Calculated properties

[r²SCAN+rVV10] rhombohedral KLaS2 (No. 166): volume = 28.7 Å³/atom; vs observed: volume 28.79 Å³/atom (300 K, diffraction)
[r2SCAN meta-GGA] NaSr2Y3Ag3Te9 (Pnma): volume = 31.0 Å³/atom
[GGA-PBEsol] ScZrN2 (Cmmm): volume = 11.4 Å³/atom
[r2SCAN meta-GGA] hexagonal AlLa3MnS7 (No. 173): volume = 23.0 Å³/atom
[r²SCAN+U] monoclinic CuO22ScTi10 (No. 12): volume = 11.5 Å³/atom
[r²SCAN+rVV10] SrIr3GaAl2 (P4/nmm): volume = 17.6 Å³/atom
[r2SCAN meta-GGA] cubic O16Si5Tl12 (No. 197): volume = 20.5 Å³/atom
[r²SCAN+rVV10] triclinic Cl8CsK3Sn2 (No. 1): volume = 31.4 Å³/atom
[HSE06 hybrid DFT] monoclinic As16Ba7CuFe8O44 (No. 6): volume = 16.1 Å³/atom
[GGA-PBEsol] tetragonal CaGa2Pd2 (No. 139): volume = 18.2 Å³/atom
[r2SCAN meta-GGA] orthorhombic GaIr9Si3Zn5 (No. 38): volume = 13.3 Å³/atom
[HSE06 hybrid DFT] Ca5Ga6V4O24 (I4122): volume = 12.0 Å³/atom
[r2SCAN meta-GGA] tetragonal Hf2OsTl (No. 123): volume = 20.0 Å³/atom
[r²SCAN+rVV10] orthorhombic Cs2HfS4 (No. 61): volume = 29.8 Å³/atom
[HSE06 hybrid DFT] hexagonal DyK3O6Sc2 (No. 193): volume = 14.4 Å³/atom
[r2SCAN meta-GGA] tetragonal BaPd2Si2 (No. 139): volume = 21.7 Å³/atom
[r²SCAN+rVV10] triclinic GdIn7Se20 (No. 1): volume = 28.7 Å³/atom
[r²SCAN+U] monoclinic Ca5Co2O24Se8Tl (No. 5): volume = 16.3 Å³/atom
[r2SCAN meta-GGA] MgZnAl2O5 (P3m1): volume = 9.5 Å³/atom
[r2SCAN meta-GGA] tetragonal TeZr2 (No. 129): volume = 25.4 Å³/atom
[r²SCAN+rVV10] Bi2Sb2S3 (R-3m): volume = 27.7 Å³/atom
[r2SCAN meta-GGA] orthorhombic CdO4Os (No. 65): volume = 12.4 Å³/atom
[vdW-DF-cx] tetragonal Ba6Na4Rb2Sr3Te12 (No. 123): volume = 38.7 Å³/atom
[r2SCAN meta-GGA] tetragonal Pt5SbSi (No. 123): volume = 16.1 Å³/atom
[r2SCAN meta-GGA] rhombohedral C2Hf4Tl2Zn (No. 160): volume = 18.0 Å³/atom
[r2SCAN meta-GGA] hexagonal PtTe (No. 194): volume = 21.9 Å³/atom; vs observed: volume 19.93 Å³/atom (diffraction)
[r2SCAN meta-GGA] orthorhombic AsNi3Sb (No. 62): volume = 14.2 Å³/atom
[r2SCAN meta-GGA] PdSi9 (R-3m), no spin: volume = 19.6 Å³/atom
[r2SCAN meta-GGA] tetragonal MnN (No. 115): volume = 9.5 Å³/atom
[r2SCAN meta-GGA] cubic Li3O4Ta (No. 217): volume = 9.3 Å³/atom; vs observed: Li3O4Ta (C2/c): volume 9.43 Å³/atom (293 K, diffraction)
[r²SCAN+rVV10] rhombohedral NaNb4Sr2Zn12 (No. 160): volume = 19.4 Å³/atom
[r2SCAN meta-GGA] monoclinic BeGe48Ti47 (No. 6): volume = 16.0 Å³/atom